Computed values

MS2 gives rhombohedral Al1 Ga1 O3 (No. 148) (remark: doubtful: it includes the strain energy of another functional's geometry) an E_f of -2.48 eV atom⁻¹. revPBE gives Zn2STe (R3m) (remark: doubtful: it includes the strain energy of another functional's geometry) an E_f of -0.54 eV atom⁻¹. PET-OMat-S (machine-learned potential) gives triclinic C1 Ge5 Si6 (No. 1) an E_f of 0.12 eV atom⁻¹. RPBE gives orthorhombic ordered PtGe₀.₅Si₀.₅ (No. 31) (remark: doubtful: it includes the strain energy of another functional's geometry) an E_f of -0.50 eV atom⁻¹. PBE+D3 gives a sheet of Sn3S2TeSe3 (remark: doubtful: it includes the strain energy of another functional's geometry) an E_f of -0.26 eV atom⁻¹. AM05 predicts that orthorhombic Mn1 P2 V1 (No. 31) (remark: doubtful: it includes the strain energy of another functional's geometry) has an E_f of -0.80 eV atom⁻¹. r²SCAN+D3(BJ) predicts that hexagonal Ge3 O9 Sb2 (No. 176) has an E_f of -1.71 eV atom⁻¹. r²SCAN gives LuS (P63/mmc) an E_f of -2.01 eV atom⁻¹. Measurements on LuS (Fm-3m) find a formation enthalpy of -416.6 kJ/mol, or -2.159 eV/atom (powder, 298 K, Knudsen effusion mass spectrometry with Gibbs-Duhem integration).